First-principles data

baddeleyite titanium dioxide by SevenNet-0 (machine-learned potential) -> energy of formation -3.03 eV/atom; vs measured: TiO2 (phase not stated): formation enthalpy -939.7 kJ/mol (298.15 K)
hafnium zirconium niobium sulfide (HfZrNbS6) [#8], 2D form, 1-layer-thick film by PBE+D3(BJ) -> energy of formation -1.38 eV/atom
chromium disilicide(0001) [#181], t_film = 8.4 Å by DFT (LDA) -> work function 4.48 eV; vs measured: CrSi2 (C40, P6222): work function 3.9 eV
alpha-tin monosulfide [#62], neutral interstitial Li (Li_{i}), 32-atom cell, S-rich growth conditions by r²SCAN+rVV10 -> defect formation energy -0.13 eV
hcp potassium [#194] by DFT-PBE (remark: doubtful) -> volume 72.2 Å³/atom; vs measured: K (Im-3m): volume 72.23 Å³/atom (78 K, diffraction)
Sn3Ge3N8 [#166], neutral interstitial N (N_{i}), 28-atom supercell, referenced to the pure elements by DFT-PBEsol -> defect formation energy 3.32 eV
Ba3BPO3 [#194], Si at the P position (Si_{P}), 1-in-6 replacement by DFT-PBE -> theoretical widest gap near the Fermi level 1.203 eV, theoretical gap between filled and empty levels 0.000 eV
HgGeO3 [#155], N at the O position (N_{O}) (2-fold site), 1-in-18 replacement by DFT-PBE -> density of states within about 0.4 eV of the Fermi level 0.176 states/eV per atom
Cs2HF(11-20) [#166], t_film = 4.3 Å by DFT-PBEsol -> ionization energy 3.12 eV
Ga2TeS [#160], 2D form, 4 ML by PBEsol+D3 (remark: doubtful) -> ionization energy 5.56 eV
orthorhombic platinum silicide(100), t_film = 16.8 Å by DFT-PBEsol (remark: doubtful: the k-mesh, or the interpolation on it, may be too coarse) -> density of states within about 0.2 eV of the Fermi level 0.312 states/eV per atom
intermetallic W3Mo4 [#160], Cr at the W position (Cr_{W}) (next to 4 Mo and 4 W), 1-in-12 replacement by DFT-PBEsol -> density of states within about 0.4 eV of the Fermi level 0.584 states/eV per atom
Al3PAsSb [#156], S at the P position (S_{P}), 1-in-4 replacement by DFT-r2SCAN (remark: doubtful) -> net spin moment of the cell 0.444 μB, largest spin moment on one atom 0.019 μB
Al2In3NAs4 [#160] by PET-OMAD-S (machine-learned potential) -> bulk modulus 66 GPa
palladium thiophosphate [#164], 2D form, 2 ML by PBE+D3(BJ) -> theoretical band gap 1.56 eV; vs measured: Pd3P2S8 (P-3m1): optical gap 2.57 eV (nanostructure, 2 layers, UV-Vis absorption onset)
In3NPAs(010) [#8], t_film = 4.0 Å by DFT-PBE -> theoretical band gap 1.53 eV
iron molybdenum silicide (FeMoSi2), film with its surfaces parallel to the (001) planes, thickness ≈ 9 Å, indices referred to the ordered cell, Cr substituted for the outermost Mo by DFT-PBEsol -> work function 4.18 eV
Hf3C2N(010) [#71], t_film = 4.6 Å by DFT-PBEsol (remark: doubtful) -> density of states within about 0.2 eV of the Fermi level 0.207 states/eV per atom
InBP2(11-20) [#160], t_film = 3.6 Å by optB86b-vdW -> electron affinity 4.27 eV
Nb2AsP(100) [#44], t_film = 8.5 Å by WC (remark: doubtful: it includes the strain energy of another functional's geometry) -> surface energy 2.67 J/m2
hafnium oxide [#137], biaxially strained by +2.25% in the (001) plane by HSE06@PBE -> theoretical widest gap near the Fermi level 6.162 eV, theoretical gap between filled and empty levels 6.162 eV; vs measured: unstrained HfO2 (monoclinic, P21/c): band gap 5.7 eV
titanium aluminum nitride (Ti3AlN) [#221] by DFT-PBEsol -> density of states within about 0.4 eV of the Fermi level 0.937 states/eV per atom
tin dioxide [#61], neutral interstitial Sn (Sn_{i}), simulation box of 48 atoms by DFT-PBEsol -> largest shift of a host atom 0.684 Å
scandium gallium oxide (ScGaO3) [#12] by SevenNet-l3i5 (machine-learned potential) (remark: without LO-TO splitting) -> top optical phonon 692 cm-1
strontium palladium arsenide (SrPd2As2) [#139], (100)-oriented surface, t_film = 8.9 Å by PBE+rVV10L (remark: doubtful: it includes the strain energy of another functional's geometry) -> surface energy 0.93 J/m2
calcium magnesium silicide(001) [#62], t_film = 4.1 Å by DFT (LDA) (remark: doubtful: it includes the strain energy of another functional's geometry) -> surface energy 0.87 J/m2
scandium indium oxide (ScInO3) [#148], (11-20)-oriented surface, t_film = 10.7 Å by MACE-MPA-0 (machine-learned potential) -> surface energy 1.33 J/m2
Au3AsS3 [#161], Pb at the As position (Pb_{As}), 1-in-4 replacement by PET-OMat-S (machine-learned potential) -> substitution energy -0.36 eV
Fe2P-type Pt2Ge(10-10), t_film = 11.8 Å by DFT-PBEsol -> surface energy 1.58 J/m2
molybdenum thallium telluride (Mo3TlTe3) [#176], (0001)-oriented surface, t_film = 9.2 Å by DFT (LDA) (remark: doubtful: it includes the strain energy of another functional's geometry) -> surface energy 0.97 J/m2
SnSe2 [I-42d], (110) surface, 22.3 Å film by PW91 -> ionization energy 6.16 eV
In2AsN [#115] by DFT-PBE -> energy of mixing from InN and InAs in the F-43m structure 198.0 meV/atom